LDA predicts that PdPtGe (space group I-4m2, tetragonal) (remark: doubtful: it includes the strain energy of another functional's geometry) has a formation energy of -0.35 eV per atom.

HSE gives ordered Hf0.2Zr0.4Ti0.4N (space group Immm, orthorhombic) a calculated band gap of 0.00 eV.

PET-OMat-S (machine-learned potential) gives IrCu3 (space group P4/nmm, tetragonal) a V/N of 12.6 A^3/atom.

GGA-PBEsol predicts that the (100) face of NbNiAs (space group Pnma, orthorhombic) (9.4-Å-thick slab) has an electron work function of 4.89 eV.

r²SCAN gives a neutral P_Al center (site 2 of 2) in Ga4Al2N5P (space group R3, rhombohedral) (24 atoms/cell) a calculated widest gap in the density of states around EF of 0.783 eV and a calculated HOMO-LUMO energy gap ΔEHL of 0.783 eV.

r²SCAN gives a Cd_Bi center in tetragonal scheelite bismuth orthovanadate (space group I41/a, tetragonal) (1 out of 4) an a of 5.079 angstrom, a c of 11.45 angstrom, a mean dopant–neighbour distance over the 8 closest atoms of 2.430 angstrom and a ΔV/V (per-atom volumes) of -3.095 %.

r²SCAN gives the (101) face of Cu2SiSe4 (space group I-42m, tetragonal) (4.7-Å-thick slab) a nearest-neighbor distance averaged over all atoms of 2.271 angstrom, a vertical distance between the film's topmost and bottommost nuclei of 3.724 angstrom and a separation of the closest pair of atoms of 2.247 angstrom.

HISS+SOC gives the (010) surface of YSc5S6 (space group C2/m) (5.5 Å film) (remark: doubtful: it includes the strain energy of another functional's geometry) a surface energy of 1.04 J m⁻².

LDA gives TiMoN (space group I41md, tetragonal) (remark: doubtful: it includes the strain energy of another functional's geometry) a formation energy of -1.10 eV per atom.

r2SCAN+SOC predicts that a neutral Te_Ge center in La4GePTe2 (space group P2/m, monoclinic) (32 atoms/cell) has an electronic density of states near the Fermi level (within about 0.4 eV) of 0.383 states/eV per atom.

r2SCAN+D3(BJ)-ATM+SOC gives a freestanding sheet of ordered InSe0.5S0.5 (space group Pmn21, orthorhombic) (1 ML) an energy of cleavage of 0.21 J m⁻².

OFR2 predicts that a Sc_Ta center (site 2 of 2) in TaSi2C3 (space group Cm, monoclinic) (1 out of 6) has an electronic density of states near the Fermi level (within about 0.4 eV) of 0.215 states/eV per atom.

PET-OMAD-S+D3(BJ) (machine-learned potential) gives Ca3Mg6Sb2PAs3 (space group P31m, trigonal) a Voigt–Reuss–Hill shear modulus of 36.05 GPa, an aggregate Young's modulus Y (VRH) of 88.03 GPa, a maximum zone-centre phonon frequency ω_max of the modelled cell of 327.8 cm-1, a mixing enthalpy with respect to P3m1 CaMg2PAs and P3m1 CaMg2SbAs of 3.037 meV per atom, a polycrystalline Poisson's ratio ν (Hill average) of 0.221 and a polycrystalline P-wave velocity of 5.233 km s⁻¹.

r2SCAN+rVV10 gives a Ru_In center in ZB indium(III) phosphide (1 out of 16) a substitution energy of 1.88 eV.

GW (G₀W₀@r2SCAN) predicts that a Mn_Mo center (site 2 of 2) in β-magnesium molybdate (1 out of 4) (remark: doubtful) has a calculated widest gap in the density of states around EF of 2.469 eV. In experiments on undoped MgMoO4 (C2/m), the band gap is 4.97 eV (single crystal, optical absorption edge).

GGA-PBEsol gives Nb6FeAs2 (space group P-62m, hexagonal) a bulk modulus B of 205 GPa.

HSE gives the (001) face of Ag2ZnF5 (space group Cmcm, orthorhombic) (15.9-Å-thick slab) a calculated band gap of 0.00 eV.

GGA-PBEsol gives Hf2Ta2C3 (space group C2/m, monoclinic) a calculated band gap of 0.00 eV.

MS1 gives the (110) face of SrScAgSSe2 (space group Cmcm, orthorhombic) (11.5-Å-thick slab) (remark: doubtful: it includes the strain energy of another functional's geometry) a surface energy of 0.55 J m⁻².

HSE gives a freestanding sheet of TiMnS4 (space group P2/m, monoclinic) (1 ML) a magnetic moment of 0.50 μ_B/atom.

GGA-PBEsol gives Mn2Co3Si (space group Cmmm, orthorhombic) an electronic density of states near the Fermi level (within about 0.4 eV) of 0.567 states/eV per atom, a spin polarization P close to the Fermi level of 71.43 %, a Voigt–Reuss–Hill shear modulus of 116.5 GPa, an aggregate Young's modulus Y (VRH) of 299.4 GPa, a maximum site-projected spin moment of 2.997 μB and a polycrystalline Poisson's ratio ν (Hill average) of 0.285.

HSE predicts that spinel GeCu2O4 (space group I41/amd) has a calculated widest gap in the density of states around EF of 3.208 eV, a calculated HOMO-LUMO energy gap ΔEHL of 3.208 eV and a maximum site-projected spin moment of 0.763 μB. When it is measured, the ordered moment is 0.89 μB (for Cu, 2 K, neutron powder diffraction).

HSE gives In substituting for Pt in WPt2 (space group Immm) (10% In) an electronic density of states near the Fermi level (within about 0.4 eV) of 0.399 states/eV per atom.

r2SCAN+rVV10 gives the (10-10) face of LaScNi2Ga2 (space group P-3m1, trigonal) (14.7-Å-thick slab) (remark: doubtful: the cells may differ in a second way, such as a distortion that only some of them made, so their differences needn't come from the stated change) a surface energy of 1.77 J m⁻².

r2SCAN+D4 gives Ag2Cu7 (space group Immm, orthorhombic) an electronic density of states near the Fermi level (within about 0.2 eV) of 0.270 states/eV per atom.

PBEsol+D3(BJ) predicts that a (100)-oriented slab of Sr2ZnPAs (about 14 Å thick, orientation given in the ordered crystal's axes, with bismuth in place of the outermost phosphorus) has an electron work function of 3.39 eV.

HSE gives a neutral V_Si center (site 3 of 5) in ordered Sn0.5Si2.5Ge2C (space group P1, triclinic) (24-atom cell, chemical potentials of the pure elements) (remark: doubtful: it includes the strain energy of another functional's geometry) a defect formation enthalpy ΔHf of 1.84 eV.

HSE predicts that the (11-20) surface of CoCuIn3 (space group P3m1) (4.4 Å film) has an electron work function of 4.14 eV.

LDA predicts that the (11-20) face of RbCrSe2 (space group P-3m1, trigonal) (7.6-Å-thick slab) has a maximum site-projected spin moment of 2.889 μB.

HSE06+D3(BJ) predicts that a freestanding sheet of Sn4PtS8Se2 (space group Cm, monoclinic) (2 layers thick) has a calculated band gap of 2.00 eV.

r2SCAN+rVV10 predicts that the (110) surface of RhPdZnGa (space group P4mm) (6.4 Å film) has an electronic density of states near the Fermi level (within about 0.2 eV) of 0.343 states/eV per atom.

GGA-PBEsol gives the (100) face of Cu2AlBS4 (space group I-4, tetragonal) (10.1-Å-thick slab) an E_vac − E_CBM of 5.04 eV.